Computed values

Cu8Ga (I4/mmm)
functional: SevenNet-l3i5 (machine-learned potential)
cell volume per atom: 12 Å3/atom

La3FeBi (R3m), -1% biaxial strain in the (0001) plane
functional: HSE06 hybrid DFT
cell volume per atom: 29 Å3/atom

Co2Al2Si (C2/m)
functional: N12
cell volume per atom: 13 Å3/atom

Y3Ru2In (P4/mmm), -1% biaxial strain in the (110) plane
functional: BEEF-vdW
cell volume per atom: 22 Å3/atom

wurtzite zinc monoselenide (P63mc)
functional: r2SCAN meta-GGA
cell volume per atom: 23 Å3/atom
experiment: volume 22.39 Å³/atom (diffraction)

CuAg2SnTe4 (I-42m)
functional: DFT (PBEsol)
cell volume per atom: 30 Å3/atom

Sr2TeI2 (P-3m1), +2% biaxial strain in the (0001) plane
functional: r2SCAN+D3(BJ)
cell volume per atom: 43 Å3/atom

BaCuZnAl (R3m)
functional: DFT (PBEsol)
cell volume per atom: 23 Å3/atom

In2GaAlP4 (I-4)
functional: PET-OMat-S (machine-learned potential)
cell volume per atom: 23 Å3/atom

RbAgZnO2 (I4mm)
functional: N12
cell volume per atom: 19 Å3/atom

Ta2MoWN4 (Amm2)
functional: r2SCAN meta-GGA
cell volume per atom: 10 Å3/atom

Rb2Ga2Br5Cl (P1)
functional: DFT-LDA
cell volume per atom: 32 Å3/atom

Heusler FeCo2Sn (Fm-3m)
functional: HSE06 hybrid DFT
cell volume per atom: 13 Å3/atom

TaRuN (P4/nmm)
functional: r2SCAN+rVV10
cell volume per atom: 12 Å3/atom

Cs2PbBrI3 (Immm)
functional: r2SCAN meta-GGA
cell volume per atom: 52 Å3/atom

NbGaN2 (P3m1)
functional: HISS+SOC
cell volume per atom: 12 Å3/atom

Mg4SSeTe2 (P3m1)
functional: OFR2
cell volume per atom: 28 Å3/atom

Mg2TaN3 (C2/m)
functional: r2SCAN+D3(BJ)-ATM
cell volume per atom: 10 Å3/atom

In2Ga3AsP4 (R3m)
functional: r2SCAN meta-GGA
cell volume per atom: 23 Å3/atom

YHf2Al6 (P6/mmm)
functional: MS-B86bl
cell volume per atom: 19 Å3/atom

Ag2AlGaS2Te2 (P1)
functional: rev-vdW-DF2
cell volume per atom: 26 Å3/atom

AlB2As3 (P3m1)
functional: DFT (PBEsol)
cell volume per atom: 16 Å3/atom

Pb2Cd2SSe3 (R3m)
functional: r2SCAN meta-GGA
cell volume per atom: 25 Å3/atom

In2GaTe2Se (P-3m1), +3% biaxial strain in the (11-20) plane
functional: HSEsol
cell volume per atom: 27 Å3/atom

SrCu2Te2 (Fmmm)
functional: r2SCAN meta-GGA
cell volume per atom: 24 Å3/atom

molybdenum monophosphide (MoP) (P-6m2), +0.5% biaxial strain in the (0001) plane
functional: WC
cell volume per atom: 14 Å3/atom
experiment: unstrained MoP (P-6m2): volume 14.35 Å³/atom (diffraction)

CaMgAsCl (R-3m)
functional: DFT-LDA
remark: doubtful: it relaxed to a cell whose proportions differ from the given one's by over 8%
cell volume per atom: 23 Å3/atom

Mn2AlGe (I4mm)
functional: OFR2
cell volume per atom: 13 Å3/atom

ε-Ti2N (P42/mnm)
functional: DFT-LDA
cell volume per atom: 12 Å3/atom
experiment: volume 12.37 Å³/atom (diffraction)

Li2TlPO4 (I-42m), -0.5% uniaxial strain along [100]
functional: r2SCAN meta-GGA
cell volume per atom: 12 Å3/atom

Ca2Au3Si (R-3m)
functional: MS2
cell volume per atom: 20 Å3/atom

LiYS2 (I41/amd), +1.6% biaxial strain in the (001) plane
functional: DFT-LDA
cell volume per atom: 20 Å3/atom